Computed values

Hf2Ni2SnGe (P-4m2, No. 115); LDA; volume 16.8 Å³/atom
HfWTiC3 (P3m1); GGA-PBEsol; volume 10.7 Å³/atom
AlB2-type ZrB2, +0.8% [11-20] uniaxial strain; GGA-PBEsol; volume 10.1 Å³/atom; vs observed: unstrained ZrB2 (P6/mmm): volume 10.18 Å³/atom (diffraction)
dhcp La (P63/mmc); r²SCAN; volume 37.3 Å³/atom; vs observed: volume 37.42 Å³/atom (diffraction)
Ruddlesden-Popper Ba2SnO4 (I4/mmm); rigid-ion Morse (force field); volume 16.4 Å³/atom; vs observed: volume 16.17 Å³/atom (diffraction)
B2NAs (P-4m2, No. 115), -3% [110] uniaxial strain; revPBE; volume 9.6 Å³/atom
L12 YIn3; PET-OMAD-S (machine-learned potential); volume 23.8 Å³/atom; vs observed: volume 24.33 Å³/atom (diffraction)
YZnPb (F-43m, No. 216); LDA; volume 23.4 Å³/atom
TlSbTe2 (R-3m, No. 166); LDA; volume 31.0 Å³/atom; vs observed: volume 32.93 Å³/atom (diffraction)
K2PdC2 (P-3m1, No. 164); PET-OMAD-S (machine-learned potential); volume 23.4 Å³/atom
ScTi2B6 (R-3m, No. 166); GGA-PBE; volume 9.0 Å³/atom
CaZn2As2 (P-3m1), at 6 GPa; GGA-PBEsol; volume 18.8 Å³/atom; vs observed: CaZn2As2 (P-3m1) at ambient pressure: volume 21.03 Å³/atom (diffraction)
zinc-blende ZnS; r²SCAN; volume 19.6 Å³/atom; vs observed: volume 19.84 Å³/atom (diffraction)
LiRuAl2 (Fm-3m, No. 225); PET-OMAD-S (machine-learned potential); volume 13.3 Å³/atom
MgGeN2 (R-3m), -0.8% uniaxial strain along [0001]; PET-OMAD-S (machine-learned potential); volume 9.4 Å³/atom
beta-SrSi2; PET-OMAD-S (machine-learned potential); volume 22.0 Å³/atom; vs observed: volume 22.63 Å³/atom (diffraction)
CaCN2 (R-3m, No. 166), pressure: 2 GPa; PET-OMat-S (machine-learned potential); volume 14.5 Å³/atom; vs observed: CaCN2 (R-3m) at ambient pressure: volume 14.54 Å³/atom (diffraction)
cubic InN; GGA-PBEsol; volume 15.5 Å³/atom; vs observed: InN (P63mc): volume 15.39 Å³/atom (diffraction)
PtCuAl2 (P3m1, No. 156); PET-MAD-S 1.6 (machine-learned potential); volume 14.5 Å³/atom
ordered Ga0.75Al0.25P (P-43m, No. 215); GGA-PBEsol; volume 20.2 Å³/atom
ordered AlAs0.5P0.5 (P-4m2, No. 115); PET-OMAD-S (machine-learned potential); volume 21.6 Å³/atom
delta-Al3Ni2 (P-3m1, No. 164); SevenNet-0 (machine-learned potential); volume 13.8 Å³/atom
alpha-Sn, biaxially strained by +1.5% in the (001) plane; GFN1-xTB (tight binding); volume 34.8 Å³/atom; vs observed: unstrained Sn (Fd-3m): volume 34.19 Å³/atom (diffraction)
wurtzite AlN (P63mc), +1.2% uniaxial strain along [1-100]; MACE-MPA-0+D3(BJ) (machine-learned potential); volume 10.5 Å³/atom; vs observed: unstrained AlN (P63mc): volume 10.43 Å³/atom (diffraction)